* β-cristobalite SiO2 (No. 122): Vashishta (force field) volume per atom 15 Å3/atom; vs experimental value: SiO2 (P3221): volume 12.58 Å³/atom (298 K, diffraction)
* ScCu2InO4 (C2/m), +1% biaxial strain in the (010) plane: MACE-MPA-0 (machine-learned potential) energy relative to the unstrained structure 2.056 meV atom⁻¹, mean in-plane stress (negative in compression) 2.372 GPa
* ordered CaCl0.4Br1.6 (No. 85): r²SCAN+rVV10 harmonic average of the effective mass of holes over crystal directions 2.644 m_e
* MgZnO2 (Cm), -1.5% biaxial strain in the (001) plane: DFT-PBEsol average electron effective mass 0.26 m_e
* CdCl2 (No. 166), +2% biaxial strain parallel to (0001): RPBE+D3 min. optical phonon freq. at Γ (imag. as negative) 110.8 cm-1, average ε∞ 3.317, zero-frequency electronic refractive index (directional average) 1.821, extraordinary minus ordinary refractive index -0.184; vs experimental value: unstrained CdCl2 (R-3m): refractive index 1.85 (at 589 nm, middle principal value)
* AgAu4Sn (No. 187): BLYP volume per atom 21 Å3/atom
* TiSiO4 (Cmmm): DFT-PBE (remark: without LO-TO splitting) top zone-centre optical mode 826 cm-1
* In6AsSb5 (No. 8), cell parameters taken from Ga6AsSb5: DFT-PBEsol mean NN distance 2.960 Å, avg. NN distance at the In site (4 neighbors) 2.996 Å
* In5GaP6 (No. 6), -1.5% uniaxial deformation along [010]: DFT (LDA) maximum distance from P to its first-shell neighbors 2.559 Å, average Poisson strain 0.409 %
* Ce2Pt2CdPb (Cm): MACE-MPA-0 (machine-learned potential) (remark: without LO-TO splitting) top zone-centre optical mode 128 cm-1
* ordered Mg0.25Cd0.25Zn0.5S (No. 156), -1.5% uniaxial deformation along [0001]: DFT-PBEsol min. optical phonon freq. at Γ (imag. as negative) 40.39 cm-1
* Fe2Co3Ni3 (P4mm): DFT-PBEsol volume per atom 11 Å3/atom
* ordered Sn0.5Ge0.5Se0.25S0.5Te0.25 (No. 6), -0.8% uniaxial deformation along [001]: PBE0@PBE (remark: doubtful: the k-points may have missed a band edge, or a crossing of bands) calculated minimum direct band gap 1.581 eV
* ordered W0.375Mo0.625N (No. 25), Pmm2 chemical order, 31% hetero-pairs: r²SCAN+SOC DOS near EF (about ±0.4 eV) 0.349 states/eV per atom
* Zn6S2Se3Te (No. 8), [010] axis strained by -3.6%, remaining dimensions unchanged: HSE06@PBE calculated energy gap 1.9 eV
* CuMgO2 (No. 123), cell parameters taken from CuMnO2: DFT-PBE mean NN distance 2.055 Å, avg. NN distance at the Mg site (4 neighbors) 2.055 Å
* ordered NaCl0.8I0.2 (No. 123): DFT (LDA) calculated energy gap 2.5 eV
* Cr3GeP (No. 113): DFT-PBEsol a-axis lattice constant 5.402 Å, c 4.636 Å, mass per unit volume 6.373 g/cm³, mean NN distance 2.272 Å
* RbAlO2 (No. 227), +0.8% biaxial strain parallel to (111): PET-OMAD-S (machine-learned potential) volume per atom 17 Å3/atom; vs experimental value: unstrained RbAlO2 (Fd-3m): volume 15.47 Å³/atom (diffraction)
* ordered In0.5Al0.5Sb (No. 115): revTPSS volume per atom 32 Å3/atom
* ordered In0.5Al0.5N (No. 26), +1.6% biaxial strain parallel to (001): PET-OMat-S (machine-learned potential) (remark: without LO-TO splitting) top zone-centre optical mode 679 cm-1
* Tb2EuNi2 (No. 12): PBE+U E_form -0.3 eV atom⁻¹
* MoSeTe, 2D form, +1% equibiaxial in-plane strain: Stillinger-Weber (force field) min. optical phonon freq. at Γ (imag. as negative) 136.4 cm-1
* rutile-type CoF2: DFT-PBEsol largest single-site spin moment (m_max) 2.683 μB; vs experimental value: ordered moment 2.57 μB (for Co, at a low temperature)
* CrTiCN (No. 160), -3% biaxial strain parallel to (0001): DFT-PBEsol a-axis lattice constant 2.871 Å, c 14.44 Å, mass per unit volume 6.088 g/cm³, mean NN distance 2.015 Å, min. N–1NN distance 2.061 Å, maximum distance from N to its first-shell neighbors 2.082 Å
* Ni3AgAl4 (No. 65): PET-OMat-S (machine-learned potential) volume per atom 13 Å3/atom
* ordered PbZr0.5Ti0.5O3 (No. 123): DFT-PBE calculated energy gap 1.6 eV
* NbHg6 (No. 225): BLYP DOS near EF (about ±0.2 eV) 0.868 states/eV per atom
* MnRu2Al (No. 139), -1% biaxial strain parallel to (001): DFT-PBEsol magnetization M 0.0 Bohr magnetons per atom
* Hf2Ti2CN3 (No. 160), (0001) biaxial strain, ε∥ = +2%, ε⊥ = 0: AM05 DOS near EF (about ±0.2 eV) 0.390 states/eV per atom
* Bi3GaSe3Te3, 2D form: WC (remark: doubtful) conduction band minimum below the vacuum level 5.0 eV
* AgInNCl (R3m): optB88-vdW volume per atom 18 Å3/atom